DFT results

- monoclinic palladium gold tin antimonide (PdAu2Sn2Sb2) [C2/m, No. 12], (110) slab, 7.9 Å thick: HSE WF 4.48 eV
- orthorhombic intermetallic FrNa2Bi [Pmmn, No. 59], (010) slab, 7.6 Å thick: MS-B86bl IP 2.55 eV
- Cu2ZnBr4 [I-42m]: GGA-PBEsol computed E_g^dir 1.125 eV
- orthorhombic yttrium lead nitride (Y7PbN8) [Fmmm, No. 69], close dopant pair: GGA-PBEsol (remark: doubtful) binding energy E_b of the defect pair (negative for attraction) -0.032 eV
- tetragonal intermetallic CrRh8 [I4/mmm, No. 139]: r²SCAN+rVV10 electronic DOS in a window of about ±0.2 eV centered on the Fermi energy 0.950 states/eV per atom
- orthorhombic lanthanum zinc gallium germanide (LaZn2GaGe) [Imm2, No. 44]: BLYP computed energy band gap 0.00 eV
- rhombohedral Hf2Ti2C3N [R-3m, No. 166], (11-20) slab, 7.9 Å thick: GGA-PBEsol computed energy band gap 0.00 eV
- tetragonal intermetallic V8Ru [I4/mmm, No. 139], (110) slab, 6.3 Å thick: HSE computed energy band gap 0.00 eV
- MnPd5Bi [P4/mmm], neutral Mn-on-Pd antisite (10-fold site), 28-atom cell: OFR2 electronic DOS in a window of about ±0.4 eV centered on the Fermi energy 0.416 states/eV per atom, degree of spin polarisation around E_F 7.86 %, total magnetic moment per cell 22.86 μ_B, largest single-site spin moment (m_max) 4.032 μ_B
- rhombohedral palladium nickel germanide (Pd2NiGe4) [R-3m, No. 166]: PET-OMat-S (machine-learned potential) min. optical phonon freq. at Γ (imag. as negative) 56.09 1/cm
- TiP4 [C2/c]: GGA-PBEsol mean atomic volume 16.6 Å^3/atom
- Ba2CaCdTi2Se8 [Pm]: DFT-LDA harmonic average of the effective mass of holes over crystal directions 1.041 m₀
- Y3ScO6 [Cmc21], Al substituting for Sc, 1 in 4: optPBE-vdW (remark: doubtful: it includes the strain energy of another functional's geometry) energy of substitution 1.13 eV
- A15 W, vanadium on a lattice site (12-fold site), 1 out of 32: GGA-PBEsol energy of substitution -0.13 eV
- Sc4SbTe3 [C2/m], I substituting for Te (site 1 of 2), 1 in 18: r²SCAN energy of substitution 1.12 eV
- triclinic InNH5OF4 [P-1, No. 2], neutral missing fluorine atom (v_{F}) (site 1 of 4), supercell of 24 atoms: r²SCAN total magnetic moment per cell 1 μ_B, largest single-site spin moment (m_max) 0.359 μ_B
- monoclinic intermetallic Ag2Al [Cm, No. 8], (010) slab, 8.7 Å thick: HSE (remark: doubtful) electronic DOS in a window of about ±0.2 eV centered on the Fermi energy 0.261 states/eV per atom
- monoclinic SnGe3O8 [P2/m, No. 10], neutral missing germanium atom (v_{Ge}) (site 1 of 2), supercell of 48 atoms: revPBE0 (remark: doubtful) computed largest eigenvalue gap in the neighborhood of the Fermi level 1.084 eV
- tetragonal intermetallic VMo8 [I4/mmm, No. 139], neutral missing molybdenum atom (Va_{Mo}) (next to 6 Mo and 2 V), 27-atom supercell, Mo-rich conditions: r²SCAN formation energy 3.68 eV
- indium telluride (InTe), neutral missing tellurium atom (v_{Te}) in a sheet, supercell of 36 atoms: HISS (remark: doubtful) IP 5.73 eV
- pyrite-type ZnO2: HSE computed largest eigenvalue gap in the neighborhood of the Fermi level 4.539 eV, computed ε(lowest unoccupied) − ε(highest occupied) 4.539 eV [measured: ZnO2 (Pa-3): band gap = 4.5 eV (nanostructure, optical measurement)]
- monoclinic Co3Si3Ge [Cm, No. 8]: r²SCAN mean nearest-neighbour (NN) distance of germanium for a coordination number of 5 2.422 Å, mean nearest-neighbour (NN) distance of silicon for a coordination number of 5 2.339 Å
- Ba5Nb4O15 [P-3m1], Sc substituting for Ba (site 3 of 3), 1 in 5: r²SCAN computed largest eigenvalue gap in the neighborhood of the Fermi level 2.881 eV, computed ε(lowest unoccupied) − ε(highest occupied) 0.000 eV [measured: undoped Ba5Nb4O15 (layered perovskite, P-3m1): band gap = 3.85 eV]
- yttrium platinum silicide (Y2PtSi), film with its surfaces parallel to the (001) planes, about 7 Å thick, orientation given in the ordered crystal's axes, with lanthanum in place of the outermost yttrium: GGA-PBEsol mean nearest-neighbour distance 2.759 Å, thickness d from the bottommost to the topmost atom 6.307 Å, first-neighbor distance from a substitutional site to the film's host atoms 2.845 Å
- cubic intermetallic MoPtNi4 [F-43m, No. 216], neutral missing nickel atom (v_{Ni}), supercell of 24 atoms: r²SCAN electronic DOS in a window of about ±0.4 eV centered on the Fermi energy 0.958 states/eV per atom
- Ga6P5Sb [Cm]: r²SCAN computed energy band gap 0.76 eV
- Sc3GaN4 [C2/m], Si substituting for Ga, 1 in 4: HSE energy of substitution 0.12 eV
- monoclinic mercury zinc sulfide (Hg3ZnS4) [Cm, No. 8], (010) slab, 10.1 Å thick: r²SCAN electron affinity (EA) 4.72 eV
- LaAgSb2 [P4/nmm]: r²SCAN (remark: doubtful) electronic DOS in a window of about ±0.4 eV centered on the Fermi energy 0.242 states/eV per atom
- tetragonal intermetallic V6MoFe [P4/mmm, No. 123], neutral iron-on-vanadium antisite (Fe_{V}) (site 2 of 3), supercell of 32 atoms: GGA-PBEsol electronic DOS in a window of about ±0.4 eV centered on the Fermi energy 0.934 states/eV per atom
- monoclinic Hf5SSe9 [Cm, No. 8]: rev-vdW-DF2 mean atomic volume 24.6 Å^3/atom
- monoclinic intermetallic PtNiZn3 [C2/c, No. 15], (010) slab, 13.6 Å thick: HSE electronic DOS in a window of about ±0.2 eV centered on the Fermi energy 0.236 states/eV per atom